compound  symmetry  case  functional  remark  result  measured
HfZr3O8  #123  at p = 2.5 GPa  PBEsol  -  ΔV/V -0.936 %  -
WMoS4  P-6m2  +2% uniaxial strain along [11-20], other dimensions held  PET-OMAD-S+D3(BJ) (machine-learned potential)  without LO-TO splitting  highest phonon wavenumber at q = 0 (without LO–TO splitting) 460 1/cm  -
Ca2CdSnCl8  P4mm  at 4.5 GPa  SevenNet-0+D3(BJ) (machine-learned potential)  -  V/N 23.8 Å3/atom  -
SrO2  I4/mmm  -  LDA  -  V/N 13.1 Å3/atom  volume 13.76 Å³/atom (diffraction)
SnSi2Ge3  #156  -  revPBE  -  ΔHf 0.09 eV per atom  -
FeVOF5  #144  -  PBE+U  -  V/N 13.7 Å3/atom  -
SnSSe  C2/m  -  PBE+D3(BJ)  -  theoretical direct band gap 1.016 eV  -
LaGa2  P6/mmm  on the lattice of SrGa2  AM05  -  theoretical Eg 0.00 eV  unstrained LaGa2 (P6/mmm): band gap 0 eV (a metal, no gap)
TiCoAgAl  #99  (001)-plane biaxial strain: -2.4%  WC  -  V/N 14.0 Å3/atom  -
FePtPdNi  #47  uniaxial strain ∥ [010]: +1%  PBEsol  -  net spin moment 1.16 μB per atom  -
vacancy-ordered double perovskite Cs2PtCl6  -  -  PBE0  -  theoretical direct band gap 4.223 eV  optical gap 2.16 eV (powder)
GaB3N3P  P3m1  -  PBE+D3(BJ)  -  mass per unit volume 3.290 g/cc; mean distance to the closest neighbouring atom 1.697 Å; cell length a 2.865 Å; unit-cell edge length c 12.44 Å; mean distance d_avg of the 3 nearest atoms from the Ga site 1.741 Å  -
Ga2Al2SbAs3  #42  -  HSE06@PBE  -  theoretical Eg 1.26 eV  -
In2Ga2SSe3  #156  (0001)-plane biaxial strain: -1%  PBE+D4  -  theoretical direct band gap 0.527 eV  -
Cu2WS2Se2  #42  at p = 2 GPa  MACE-MPA-0+D3(BJ) (machine-learned potential)  -  V/N 20.8 Å3/atom  -
YAuS2O8  #38  -  MACE-MPA-0 (machine-learned potential)  -  frequency of the lowest Γ-point optical mode (negative values denote imaginary frequencies) 37.93 1/cm  -
CaCd2  #191  -  r2SCAN  -  mass per unit volume 5.664 g/cc; mean distance to the closest neighbouring atom 3.043 Å; cell length a 4.966 Å; unit-cell edge length c 3.637 Å; mean distance d_avg of the 10 nearest atoms from the Cd site 3.261 Å  -
TiSSe  -  atomically thin sheet, uniaxial ΔL/L0 = -1.2% along the in-plane direction orthogonal to a shortest lattice vector  revPBE  -  vacuum work function 5.38 eV  -
MoCrO6  #6  -  r2SCAN+rVV10  -  theoretical direct band gap 2.738 eV  -
orthorhombic CaCl2  Pnnm  -  r2SCAN  without LO-TO splitting  highest phonon wavenumber at q = 0 (without LO–TO splitting) 251 1/cm  -
Cs3Ni2F7  #139  -  PBE+U  -  net spin moment 0.00 μB per atom  -
hafnon (HfSiO4)  -  -  PBE+D3(BJ)-ATM  -  mean electronic dielectric constant ε∞ 3.952; long-wavelength index of refraction (isotropic average) 1.988; birefringence (ne − no) 0.060  HfSiO4 (phase not stated): electronic permittivity 3.8
Co2AgCu  Cm  -  PBEsol  -  V/N 12.4 Å3/atom  -
MgO  -  -  rigid-ion Morse (force field)  -  Debye temperature from elastic constants 836.1 K  Debye temperature 940 K